Calculated properties

Task: estimate the PBE result for a two-dimensional structure of boron antimonide (+2.4% biaxial strain in its plane).
Answer: mean distance to the nearest neighbour 2.205 Å, height between the outermost atoms 0.000 Å, shortest distance from B to its first shell of neighbours 2.205 Å and longest distance from B to its first shell of neighbours 2.205 Å

Q: What does PBE give for V6SiAs (Pm-3) (-1% uniaxial strain along [001])?
A: The density of states within about 0.2 eV of the Fermi level is 1.050 states/eV per atom, the energy relative to the unstrained cell is 0.993 meV/atom and the uniaxial stress, positive in tension is -2.588 GPa.

Q: What does MACE-MPA-0 (machine-learned potential) give for Sn2NiPtHf2 (R3m) (-1.5% biaxial strain in the (0001) plane)?
A: The volume is 19.9 Å³ per atom.

Q: What does PET-OMat-S (machine-learned potential) give for Al2CuCo (P4/mmm) (at 2.5 GPa)?
A: The volume is 12.2 Å³ per atom.

Task: estimate the PBE result for Zn5SSe2Te2 (R3m) (+1.2% uniaxial strain along [11-20]) (remark: doubtful: the differences between the cells may be largely numerical noise or rounding).
Answer: mean electron effective mass 0.09 electron masses

Task: estimate the PBE+U result for Al4Ag12PtGd6 (Im-3m).
Answer: volume 21.3 Å³ per atom

Q: What does r2SCAN give for ZnMgO2 (P3m1) (+3% uniaxial strain along [11-20])?
A: The static dielectric constant is 7.4.

Q: What does GFN1-xTB (tight binding) give for fluorite-type cobalt disilicide (Fm-3m) (+0.5% biaxial strain in the (001) plane)?
A: The energy relative to the unstrained cell is 0.295 meV/atom and the mean in-plane stress, positive in tension is 0.730 GPa.

Task: estimate the GFN1-xTB (tight binding) result for PtSnZr2S8 (C2/m) (+2.4% biaxial strain in the (100) plane).
Answer: hole mass (harmonic mean over directions) 0.780 m_e, energy relative to the unstrained cell 4.154 meV/atom and mean in-plane stress, positive in tension 1.395 GPa

Q: What does EAM (force field) give for CuAg (P4/mmm) (-3% uniaxial strain along [001])?
A: The volume is 14.5 Å³ per atom.

Task: estimate the CHGNet 0.3.0 (machine-learned potential) result for Cd3S2Te (P3m1) (-3% biaxial strain in the (0001) plane).
Answer: volume 28.5 Å³ per atom

In experiments on InSb (F-43m), the volume is 34.12 Å³/atom (diffraction).
Task: estimate the LDA result for wurtzite InSb (P63mc).
Answer: volume 33.5 Å³ per atom

Q: What does PBE give for PtTiSi (F222)?
A: The density of states within about 0.2 eV of the Fermi level is 0.861 states/eV per atom.

Task: estimate the PBEsol result for Cd3B2Ge3C2 (P-6m2).
Answer: density of states within about 0.2 eV of the Fermi level 0.328 states/eV per atom

Task: estimate the r2SCAN+rVV10 result for SnSiO4 (Cmmm).
Answer: calculated smallest direct gap 3.026 eV

Q: What does PBEsol give for CrAgF3 (I4/mcm)?
A: The volume is 12.8 Å³ per atom.

Q: What does PW91 give for ZrNiLi2O4 (C2/m)?
A: The volume is 10.1 Å³ per atom.

Task: estimate the rVV10 result for Ru2HfY (P4/mmm) (-3.6% biaxial strain in the (001) plane, other dimensions held).
Answer: density of states within about 0.2 eV of the Fermi level 0.374 states/eV per atom and mean Fermi velocity 7.382 10⁵ m/s

Experiment gives NiF2 (P42/mnm) a band gap of 9.0 eV.
Task: estimate the PBE+U result for rutile nickel fluoride (P42/mnm).
Answer: calculated smallest direct gap 4.766 eV

Task: estimate the PET-OMat-S+D3(BJ) (machine-learned potential) result for Al2TeSe (R3m) (remark: without LO-TO splitting).
Answer: highest zone-center phonon frequency 443 cm⁻¹

Q: What does PBE give for ZnNaAs (P4/nmm)?
A: The calculated band gap is 0.50 eV.

Q: What does r2SCAN give for a two-dimensional structure of chromium triiodide?
A: The electron affinity is 4.68 eV.

Q: What does SCAN give for AlInO3 (I4/mcm)?
A: The calculated smallest direct gap is 1.318 eV.

Task: estimate the GW (G0W0@PBE) result for Li2ClI (R-3m) (-2.4% biaxial strain in the (10-10) plane).
Answer: calculated band gap 5.14 eV